Calculated properties

formula, symmetry, case, theory, result, experiment
GdSBr, R-3m, -, r2SCAN+rVV10, volume 28.5 Å³/atom, -
cubic perovskite SrGeO3, -, -, r2SCAN meta-GGA, density 6.29 g/cm³; energy above competing phases 84 meV/atom; cohesive energy 5.28 eV/atom, "SrGeO3 (triclinic, P-1): density 4.47 g/cm³ (direct density measurement)"
L12 YIn3, -, -, DFT (PBE), density 7.15 g/cm³; energy above competing phases -76 meV/atom; cohesive energy 3.21 eV/atom; states at Fermi level 0.58 per eV per atom, -
ZnSc2S4 thiospinel, -, start: r²SCAN, G₀W₀@r2SCAN, least direct gap by G0W0 from r2SCAN 2.08 eV; excess of the least direct gap over the band gap by G0W0 from r2SCAN 0.00 eV, "optical gap 2.1 eV (at 300 K, by optical measurement)"
"OV⁰ defect in cubic SiC with one carbon atom in a back position at a strain of (−1, −1, 0)%", -, -, ΔSCF r2SCAN with transition dipole from the orbitals, radiative lifetime 23.8 ns, -
AuBe, "Pm-3m, No. 221", (211)-oriented surface, DFT (PBE), work function 4.64 eV, -
γ-AlO(OH), "Cmc21, No. 36", -, r2SCAN+rVV10, hole self-trapping energy 0.69 eV; depth of the self-trapped hole's level 2.89 eV, -
AlSb, "F-43m, No. 216", -, HSE06+D3, computed band gap 1.71 eV, "band gap 1.6 eV (sphalerite, 298 K)"
Li11Rh7Pt4Ga22, "C2/m, No. 12", -, r2SCAN meta-GGA, energy of formation -0.60 eV/atom, -
TiNiPt2, "Cmcm, No. 63", -, r2SCAN meta-GGA, net moment 0.00 μB/atom, -
NiSe, R3m, -, r2SCAN meta-GGA, net moment 0.00 μB/atom, -
Ag2Au3S5, "C2/m, No. 12", -, r2SCAN meta-GGA, energy of formation -0.10 eV/atom, -
danburite (CaSi2B2O8), -, -, r2SCAN meta-GGA, computed least direct gap 6.48 eV, -
BaCaSiSeS3, "Pnma, No. 62", -, r2SCAN+U ΔSCF, Stokes shift of Eu²⁺ 0.39 eV, -
Ti2Ge2SbSe, "P4/nmm, No. 129", -, r2SCAN meta-GGA, energy of formation -0.65 eV/atom, -
"Si: the Si(001) surface with 3 N and 2 H added, structure 6e6f18", -, -, our DFT code (PBEsol), energy from the start -2.81 eV, -
Cr³⁺ in K2LiAlF6 at P = 5 GPa, -, -, "embedded-cluster CASCI(3,5) on r2SCAN orbitals", ²E level 1.949 eV; ⁴T2 absorption 1.933 eV; Stokes shift of ⁴T2 0.330 eV; emission energy 1.603 eV, -
Ga18In18N36:Ca (10 nm thick), -, -, VASP (PBE+U), level above the valence edge 0.5029 eV; barrier to electron capture 0.299 eV; log10 of the SRH lifetime -6.05 s, -
CsCl-type LuPd, "Pm-3m, No. 221", -, r2SCAN meta-GGA, volume 19.9 Å³/atom, volume 20.04 Å³/atom (diffraction)
LiIrGa2, Fm-3m, (111) surface, DFT (PBE), work function 3.52 eV, -
NdNi2As2, P4/nmm, -, DFT-LDA, volume 15.7 Å³/atom, volume 16.15 Å³/atom (diffraction)
brucite-type Mn(OH)2, -, -, r2SCAN+rVV10, density 3.41 g/cm³; energy above competing phases 3 meV/atom; cohesive energy 4.18 eV/atom, density 3.26 g/cm³
Tm5Pd2Tl, "P4/mmm, No. 123", -, r2SCAN meta-GGA, energy of formation -0.59 eV/atom, -
Cs2Cu6Au9, "P4/mmm, No. 123", -, DFT (PBE), volume 21.0 Å³/atom, -